At the BEEF-vdW level, GeSe2 (space group I-42d) shows a computed widest gap near the Fermi level of 1.736 eV and a computed gap between filled and empty levels of 1.736 eV. In experiments on GeSe2 (amorphous), the optical gap is 2.2 eV (optical absorption). At the r2SCAN level, the SnGe4C(100) surface (space group I-4m2) (5.7 Å film, hydrogen-capped) shows a distance between the film's outermost nuclei other than H of 4.120 Å and a shortest distance between two atoms other than H of 1.977 Å. According to HSE06, a sheet of NbInO3 has an ionization energy of 6.10 eV. At the HSE06 level, a substitutional Sn impurity at the Y site in y-Y2Si2O7 (1 in 8) shows a substitution energy of 7.69 eV. According to HISS, chalcopyrite CdSiAs2 (space group I-42d) has a hole mass (harmonic mean over directions) of 0.201 m_e. According to PBEsol, Cr2GaC MAX phase (space group P63/mmc) has a lattice constant a of 2.832 Å and a lattice constant c of 12.38 Å. In experiments on Cr2GaC (P63/mmc), a = 2.885, c = 12.606 Å (295 K, powder XRD). At the r2SCAN level, a neutral P-on-Rh antisite in SrRh2P2 (space group I4/mmm) (25-atom cell) shows a mean outward shift of the defect site's first shell of neighbours of 0.001 Å and a largest shift of a host atom of 0.493 Å. At the r2SCAN level, a substitutional Co impurity at the Ir site in Pd7Ir (space group Fm-3m) (1 in 4) shows a lattice constant a of 7.792 Å, a mean distance from the doped site to its 12 nearest neighbours of 2.742 Å and a change in volume per atom of 0.170 %. According to EAM (force field), Ni2Cu4Al (space group R3m) has an elastic constant C44 of 28.06 GPa, a Poisson's ratio (Hill average) of 0.326, a longitudinal speed of sound in a polycrystal of 4.383 km/s, a transverse speed of sound in a polycrystal of 2.229 km/s and an elastic Debye temperature of 323.6 K. According to PBEsol, a substitutional Au impurity at the Be site in wurtzite-derived BeSiN2 (1 in 8) has a net spin moment of the cell of 1 μB and a largest spin moment on one atom of 0.310 μB. According to SG4, a substitutional Ga impurity at the B site in W3B2 (space group P4/mbm) (1 in 12) has a substitution energy of 2.48 eV. At the r2SCAN level, a neutral vacant S site (site 5 of 5) in CdS (space group R3m) (40-atom cell, S-rich) shows a defect formation energy of 3.23 eV. According to r2SCAN, a substitutional Ca impurity at the Pb site (site 2 of 2) in Pb3O4 (space group Pbam) (1 in 12) has a lattice constant a of 6.688 Å, a lattice constant b of 10.00 Å, a lattice constant c of 3.441 Å, a mean distance from the doped site to its 6 nearest neighbours of 2.454 Å and a change in volume per atom of -3.543 %. According to r2SCAN, the Mo3Nb2Ta(110) surface (space group P4/mmm) (6.8 Å film) has a surface energy of 2.90 J/m2. At the r2SCAN level, a neutral vacant Se site (site 3 of 3) in Pb8S5Se3 (space group Pm) (32-atom cell, from the pure elements) shows a defect formation energy of 2.47 eV. At the HSE06 level, a neutral vacant Zr site in ZrAsS (space group C2/m) (30-atom cell, from the pure elements) (remark: doubtful: it includes the strain energy of another functional's geometry) shows a defect formation energy of 6.78 eV.